| crystal | symmetry | case | experiment | method | result |
|---|---|---|---|---|---|
| ordered HfSe$_{0.75}$S$_{1.25}$ | - | 2D sheet, biaxial in-plane strain ε = -2.4% | - | HSE06@PBE | IP 6.0 eV |
| LaOs3Pb2 | P6/mmm | at 3 GPa | - | PBEsol | DOS within ~0.2 eV of E$_{F}$ 1.268 states/eV per atom |
| intermetallic MoCo$_{2}$ | Fd-3m, No. 227 | under uniaxial strain of -0.75% in the [001] direction | - | PBEsol | DOS within ~0.2 eV of E$_{F}$ 1.656 states/eV per atom; degree of spin polarisation around E$_{F}$ -19.90 %; largest local magnetic moment (spin contribution) 0.580 μ_B; E$_{strained}$ − E$_{unstrained}$ 0.702 meV per atom; longitudinal stress in uniaxial tension (+) or compression (−) -2.473 GPa |
| MAX-phase niobium gallium carbide | - | - | - | PBEsol | DOS within ~0.2 eV of E$_{F}$ 0.438 states/eV per atom |
| fcc platinum | - | (001) plane strained biaxially by -1.5%, remaining dimensions unchanged | - | MEAM (force field) | E$_{strained}$ − E$_{unstrained}$ 13.71 meV per atom; mean in-plane stress σ$_{∥}$ (positive = tensile) -10.19 GPa |
| K2CaC2O6 | R-3m | -1% biaxial strain in the (0001) plane | - | HSE06@PBE | calculated E$_{g}$ (direct) 6.159 eV |
| intermetallic Al$_{2}$Cu | C2/m, No. 12 | -0.5% (001) biaxial strain | - | r²SCAN | distance from Al to its farthest first-shell neighbor 2.829 Å; lattice strain Δd/d$_{0}$ of the (001) planes 0.667 % |
| ordered Hf$_{0.5}$Zr$_{0.5}$Si | Cmmm, No. 65 | - | - | PBE | volume 18 Å³ per atom |
| GeS$_{2}$Zn | R-3m, No. 166 | - | - | WC | DOS within ~0.2 eV of E$_{F}$ 0.063 states/eV per atom |
| ordered Mg$_{0.5}$Zn$_{0.5}$O | P3m1, No. 156 | -1.5% (0001) biaxial strain | - | PBE | E$_{strained}$ − E$_{unstrained}$ 3.755 meV per atom; mean in-plane stress σ$_{∥}$ (positive = tensile) -3.187 GPa |
| tetragonal lead titanate | - | under uniaxial strain of +1.5% in the [110] direction | unstrained PbTiO3 (P4mm): density = 7.94 g/cm³; unstrained PbTiO3 (tetragonal perovskite, P4mm): a = 3.904, c = 4.152 Å (300 K) | PBEsol | unit-cell parameter a 3.907 Å; density 8.029 g/cc; mean nearest-neighbour distance 2.008 Å; shortest center-to-vertex distance in the Ti coordination polyhedron 1.783 Å; distance from Ti to its farthest first-shell neighbor 1.977 Å |
| BaSrZr2O6 | Amm2 | +1.6% biaxial strain in the (100) plane | - | MACE-MPA-0 (machine-learned potential) | E$_{strained}$ − E$_{unstrained}$ 6.747 meV per atom; mean in-plane stress σ$_{∥}$ (positive = tensile) 4.204 GPa |